{"compound": "Na2ZrSeO6", "space_group": "R-3", "system": "-2% biaxial strain in the (0001) plane", "method": "PET-OMat-S (machine-learned potential)", "average volume per atom [Å^3/atom]": 11.2}
{"compound": "CsCl-type IrAl", "system": "under biaxial strain of +1.5% in the (111) plane", "method": "PET-OMat-S (machine-learned potential)", "average volume per atom [Å^3/atom]": 14.0}
{"compound": "CsRbBr2Cl4", "space_group": "R-3m", "method": "r2SCAN", "average volume per atom [Å^3/atom]": 32.2}
{"compound": "Mg2Pb3SSe4", "space_group": "R3m", "method": "r2SCAN", "average volume per atom [Å^3/atom]": 32.4}
{"compound": "Cs2InBiBr6", "space_group": "Fm-3m", "system": "under biaxial strain of +2% in the (001) plane", "method": "HSE06", "average volume per atom [Å^3/atom]": 43.7}
{"compound": "In2GaAs3", "space_group": "C2/m", "system": "at 3 GPa", "method": "PBEsol", "average volume per atom [Å^3/atom]": 20.8}
{"compound": "MAX-phase Ti2CGe", "method": "PBEsol", "average volume per atom [Å^3/atom]": 13.0}
{"compound": "Pb2CdSnTe4", "space_group": "Fmmm", "method": "PBEsol", "remark": "doubtful: it relaxed to a cell whose proportions differ from the given one's by over 8%", "average volume per atom [Å^3/atom]": 31.3}
{"compound": "Ga4As3Bi", "space_group": "P-43m", "method": "r2SCAN", "average volume per atom [Å^3/atom]": 24.9}
{"compound": "NbSn3Se8", "space_group": "P3m1", "method": "rev-vdW-DF2", "average volume per atom [Å^3/atom]": 25.4}
{"compound": "Al5NPAs3", "space_group": "R3m", "method": "PBEsol", "average volume per atom [Å^3/atom]": 19.7}
{"compound": "Ti5Mo4Ru", "space_group": "P4/mmm", "method": "r2SCAN", "average volume per atom [Å^3/atom]": 15.4}
{"compound": "IrCu4Ag", "space_group": "P3m1", "system": "ε_[11-20] = +3%, uniaxial", "method": "BEEF-vdW", "average volume per atom [Å^3/atom]": 14.0}
{"compound": "Co4Al3Ge", "space_group": "Pmmm", "system": "-1% uniaxial strain along [001]", "method": "WC", "average volume per atom [Å^3/atom]": 11.3}
{"compound": "CrW3C2N2", "space_group": "P3m1", "method": "r2SCAN", "average volume per atom [Å^3/atom]": 9.8}
{"compound": "In2SiO", "space_group": "I-42d", "method": "BEEF-vdW", "average volume per atom [Å^3/atom]": 22.5}
{"compound": "Cs2ScAgF6", "space_group": "Fm-3m", "method": "PBEsol", "average volume per atom [Å^3/atom]": 17.8}
{"compound": "RhPb2", "space_group": "Fm-3m", "method": "r2SCAN", "average volume per atom [Å^3/atom]": 24.2, "experiment": "RhPb2 (I4/mcm): volume = 21.64 Å³/atom (diffraction)"}
{"compound": "cubic KTaO3", "method": "PBEsol", "average volume per atom [Å^3/atom]": 12.7, "experiment": "volume = 12.69 Å³/atom (298 K, diffraction)"}
{"compound": "scheelite LuVO4", "system": "ε_[110] = +1%, uniaxial", "method": "r2SCAN", "average volume per atom [Å^3/atom]": 11.4, "experiment": "unstrained LuVO4 (I41/amd): volume = 12.80 Å³/atom (298 K, diffraction)"}
{"compound": "Na3TaF8", "space_group": "C2/c", "system": "at 4 GPa", "method": "r2SCAN", "average volume per atom [Å^3/atom]": 11.3, "experiment": "Na3TaF8 (C2/c) at ambient pressure: volume = 12.42 Å³/atom (diffraction)"}
{"compound": "Zn3STe2", "space_group": "P3m1", "system": "ε_[1-100] = -0.5%, uniaxial", "method": "Stillinger-Weber (force field)", "average volume per atom [Å^3/atom]": 25.5}
{"compound": "rock-salt VN", "method": "r2SCAN-L", "average volume per atom [Å^3/atom]": 8.7, "experiment": "volume = 8.77 Å³/atom (diffraction)"}
{"compound": "C13H11Br2N2Sb", "space_group": "Cm", "system": "at 2 GPa", "method": "HSE06", "average volume per atom [Å^3/atom]": 11.5, "experiment": "C13H11Br2N2Sb (Cm) at ambient pressure: volume = 12.23 Å³/atom (120 K, diffraction)"}